Ta2Mo5 (I4/mmm) was studied in r2SCAN meta-GGA, where its volume per atom equals 16.3 Å3/atom.

Ir5Co (P-62m) was studied in MACE-MPA-0 (machine-learned potential) (remark: not the ground state), where its volume per atom equals 13.9 Å3/atom.

TaSi3Ge4 (P-43m) was studied in BEEF-vdW, where its volume per atom equals 23.5 Å3/atom.

When CsAuSe3 (C2/c) is measured, the volume is 31.67 Å³/atom (diffraction). Within PET-MAD-S 1.6 (machine-learned potential), CsAuSe3 (C2/c) is found to have a volume per atom of 32.6 Å3/atom.

Within r²SCAN+rVV10, ZrSnS4 (Pmn21) is found to have a volume per atom of 23.3 Å3/atom.

Within GGA-PBEsol, Nb3GaC (Cmcm) is found to have a volume per atom of 14.6 Å3/atom.

Within MACE-MPA-0 (machine-learned potential), HfTi3Bi2P2 (P3m1) is found to have a volume per atom of 19.4 Å3/atom.

Within GGA-PBEsol, Co5WSi4 (P4/mmm) is found to have a volume per atom of 10.8 Å3/atom.

TiTa2NbC4 (P4mm) was studied in r²SCAN+SOC, where its volume per atom equals 10.9 Å3/atom.

Within GGA-PBEsol, Ti2WCo3AlGe2 (Pm) is found to have a volume per atom of 13.3 Å3/atom.

AcLaTl2Se4 (P2/m) was studied in SevenNet-l3i5 (machine-learned potential), where its volume per atom equals 34.0 Å3/atom.

Nb4W5 (I4/mmm) was studied in HSE06 hybrid DFT, where its volume per atom equals 16.5 Å3/atom.

LaYO2 (R-3m) was studied in MACE-MPA-0 (machine-learned potential), where its volume per atom equals 21.2 Å3/atom.

Within GGA-PBEsol, Ga4AlP5 (R3m) is found to have a volume per atom of 20.2 Å3/atom.

Y4SnSiS2 (I-4m2) was studied in HISS, where its volume per atom equals 24.6 Å3/atom.

Within r2SCAN meta-GGA, Pt4NiAlCo4 (Cmmm) is found to have a volume per atom of 13.1 Å3/atom.